Calculations on monoclinic Ag₂P₃ [C2/m, monoclinic] with r2SCAN meta-GGA yield a shear modulus μ of 21 GPa and a Young's modulus of 57 GPa.

Calculations on trigonal Ti₈Al₄CN₃ [P3̄m1, trigonal] with r2SCAN+rVV10 yield a shear modulus μ of 130 GPa and a Young's modulus of 308 GPa.

With r2SCAN meta-GGA, we obtain for cubic Mg₃MnRh₄ [Im3̄m, cubic] a net magnetic moment μ of 0.00 μ_B/atom.

With r2SCAN meta-GGA, we obtain for tetragonal CuCrSnS₄ [P4₁22, tetragonal] a formation enthalpy of -0.73 eV atom⁻¹.

Calculations on the (20-1) surface of Cu2CdIn2Se5 [Cm] with r2SCAN meta-GGA yield a surface formation energy of 0.47 J/m^2.

With PBEsol with the coupling to phonons, we obtain for Li2Ag7Ga3 [I4/mmm] a Sommerfeld constant γ of 11.50 mJ/(mol K²).

With r2SCAN, from the Fermi surface, we obtain for Ag6Au3In [P21/m] an average plasma frequency of 6.39 eV.

With Boltzmann equation in PBEsol, we obtain for NaCl-type LiH (temperature: 300) an average lattice thermal conductivity at 300 K from the Boltzmann transport equation (PBEsol) of 25.96 W/m-K, a phonon thermal conductivity κph in the direction where it is lowest, from the Boltzmann equation with the PBEsol functional at 300 K of 25.96 W/m-K, a ratio of κph in the most conductive direction to that in the least conductive (300 K, Boltzmann equation, PBEsol) of 1.00, a mean relative phonon linewidth at 300 K (BTE, PBEsol) of 2.23 % and a fraction of lattice thermal conductivity due to wave-like tunneling at 300 K from the Boltzmann transport equation with PBEsol of 0.79 %. Measurements on it find a thermal conductivity of 15 W/(m K) (300 K).

Calculations on the (110) surface of MnFeGa2 [P4/mmm] with r2SCAN meta-GGA yield a work function of 4.07 eV.

With r2SCAN meta-GGA, we obtain for monoclinic SnNb₅Se₈ [C2/m, monoclinic] a V/N of 21.0 Å3/atom.

Calculations on cubic NaEuIrH₆ [F4̄3m, cubic] with r2SCAN meta-GGA yield a calculated density of 6.20 g cm⁻³, a ΔE vs. competing phases of -52 meV per atom and a cohesion energy of 3.35 eV atom⁻¹.

With r2SCAN+rVV10, we obtain for tetragonal Ta₂Mo [I4/mmm, tetragonal] a V/N of 17.0 Å3/atom.